Simulation summary

SnFe3 (Pm-3n, No. 223) was studied in PBEsol+SOC, where its D(E) averaged from about 0.2 eV below to about 0.2 eV above EF equals 0.679 states/eV per atom, its largest local magnetic moment (spin contribution) equals 2.524 μB and its maximum absolute site-resolved orbital moment m_orb equals 0.079 μB. Experimentally, SnFe3 (P63/mmc) has an ordered moment of 2.2 μB (for Fe, saturation magnetisation).